DFT results

| Formula | Symmetry | Case | Functional | Remark | Result | lab value |
|---|---|---|---|---|---|---|
| InBNP | P3m1 | - | LDA | - | modulus of rigidity (Hill average) 81.89 GPa; VRH-averaged elastic modulus E 206.9 GPa; elastic stiffness coefficient c11 266.7 GPa; elastic stiffness coefficient c12 77.08 GPa; elastic stiffness coefficient c13 60.10 GPa; elastic stiffness coefficient c33 396.1 GPa | - |
| rock-salt RbBr | - | - | PBE | - | average volume per atom 43.3 Å³ per atom | volume 40.65 Å³/atom (diffraction) |
| Nb2InC MAX phase | P6_3/mmc, hexagonal | - | r2SCAN | - | average volume per atom 15.8 Å³ per atom | - |
| marcasite-type RuAs2 | - | biaxially strained by -1.5% in the (100) plane | PBE | - | computed minimum vertical band gap 0.825 eV | - |
| MgAgP | F-43m, cubic | - | LDA | - | formation energy per atom -0.21 eV atom⁻¹ | - |
| L12 TiPd3 | Pm-3m, cubic | -1.6% [001] uniaxial strain | r2SCAN | - | average volume per atom 14.7 Å³ per atom | unstrained TiPd3 (Pm-3m): volume 13.94 Å³/atom (diffraction) |
| TiNbAlC | P-6m2 | - | PBEsol | - | computed VBM–CBM gap 0.00 eV | - |
| TiGeSi | Fdd2, orthorhombic | - | SCAN | doubtful: it includes the strain energy of another functional's geometry | formation energy per atom -0.47 eV atom⁻¹ | - |
| cubic BN | - | biaxially strained by -1% in the (001) plane | HSE06@PBE | - | computed VBM–CBM gap 5.74 eV | unstrained BN (cubic, F-43m): band gap 6.4 eV |
| Ga2NP | Pmc21 | - | HSE03 | - | computed minimum vertical band gap 0.928 eV | - |
| Tl2NaRhF6 | Fm-3m | - | r2SCAN | - | electron effective mass m* 1.06 m_0 | - |
| ZrTi2NbN4 | P4mm, tetragonal | - | MACE-MPA-0 (machine-learned potential) | - | elastic stiffness coefficient c44 85.34 GPa; Poisson's ratio (Voigt–Reuss–Hill average) 0.305; vL (polycrystal) 8.033 km/s; isotropic aggregate VS 4.257 km/s; Debye temperature (elastic) 642.3 K | - |